We ran r2SCAN on SrPt2ZnCd (I-4m2) and found that its mass density is 10.25 g/cm^3, its average nearest-neighbor distance is 2.766 Å, its lattice parameter a is 4.257 Å, its unit-cell edge length c is 11.72 Å and its average of the 8 shortest interatomic distances from the Cd site is 2.847 Å.
When SrAu2Si2 (I4/mmm) is calculated with r2SCAN, the mass density is 9.000 g/cm^3, the average nearest-neighbor distance is 2.656 Å, the lattice parameter a is 4.427 Å, the unit-cell edge length c is 10.13 Å and the average of the 16 shortest interatomic distances from the Sr site is 3.355 Å. In the lab, it shows a = 4.37, c = 10.14 Å (ThCr2Si2 type, single crystal, X-ray diffraction).
We ran r2SCAN on orthorhombic CoPtB2 (Amm2) and found that its mass density is 12.43 g/cm^3, its average nearest-neighbor distance is 1.995 Å, its lattice parameter a is 3.123 Å, its lattice constant b is 3.162 Å, its unit-cell edge length c is 7.461 Å and its average of the 7 shortest interatomic distances from the Pt site is 2.274 Å.
We ran PBEsol on trigonal Li3LaAs2 (P-3m1) and found that its mass density is 4.595 g/cm^3, its average nearest-neighbor distance is 2.679 Å, its lattice parameter a is 4.308 Å, its unit-cell edge length c is 6.961 Å and its average of the 6 shortest interatomic distances from the La site is 3.073 Å. As measured, it has a = 4.357 Å (single crystal, single-crystal X-ray diffraction).
We ran r2SCAN on trigonal cadmium sulphide (P3121) and found that its mass density is 5.490 g/cm^3, its average nearest-neighbor distance is 2.534 Å, its lattice parameter a is 3.981 Å, its unit-cell edge length c is 9.551 Å and its average of the 4 shortest interatomic distances from the S site is 2.604 Å. Experimentally, CdS (greenockite, P63mc) has a density of 4.8 g/cm³ (specific gravity of mineral).
We ran r2SCAN on CsAgCdSe2 (Cmme) and found that its mass density is 5.392 g/cm^3, its average nearest-neighbor distance is 2.776 Å, its lattice parameter a is 6.554 Å, its lattice constant b is 14.73 Å, its unit-cell edge length c is 6.522 Å and its average distance between Ag and its 2 nearest neighbours is 2.481 Å.
We ran r2SCAN on cubic W6SiAs (Pm-3) and found that its mass density is 16.59 g/cm^3, its average nearest-neighbor distance is 2.530 Å, its lattice parameter a is 4.942 Å and its average of the 14 shortest interatomic distances from the W site is 2.872 Å.
When tetragonal Mo2Ni (I4/mcm) is calculated with r2SCAN, the mass density is 9.944 g/cm^3, the average nearest-neighbor distance is 2.479 Å, the lattice parameter a is 5.919 Å, the unit-cell edge length c is 4.777 Å and the average of the 15 shortest interatomic distances from the Mo site is 2.880 Å.
We ran r2SCAN on monoclinic Hf2GeSiO8 (C2/m) and found that its mass density is 7.692 g/cm^3, its average nearest-neighbor distance is 1.866 Å, its lattice parameter a is 9.167 Å, its lattice constant b is 6.001 Å, its unit-cell edge length c is 4.598 Å and its lattice parameter β (conventional cell) is 91.33 degrees.
We ran r2SCAN+rVV10 on orthorhombic TiSO (P21212) and found that its mass density is 3.824 g/cm^3, its average nearest-neighbor distance is 2.034 Å, its lattice parameter a is 5.146 Å, its lattice constant b is 5.343 Å, its unit-cell edge length c is 6.061 Å and its Ti-site bond distance averaged over the first neighbor shell is 1.975 Å.
When Cd7Sn (Fm-3m) is calculated with r2SCAN, the mass density is 8.351 g/cm^3, the average nearest-neighbor distance is 3.169 Å, the lattice parameter a is 8.964 Å and the average of the 12 shortest interatomic distances from the Cd site is 3.169 Å.
When tetragonal Li2ZnSnS4 (I-42m) is calculated with PBEsol, the mass density is 3.262 g/cm^3, the average nearest-neighbor distance is 2.359 Å, the lattice parameter a is 5.388 Å, the unit-cell edge length c is 11.44 Å and the average of the 4 shortest interatomic distances from the Li site is 2.391 Å. When Li2ZnSnS4 (phase not stated) is measured, the density is 3.173 g/cm³ (calculated from X-ray cell).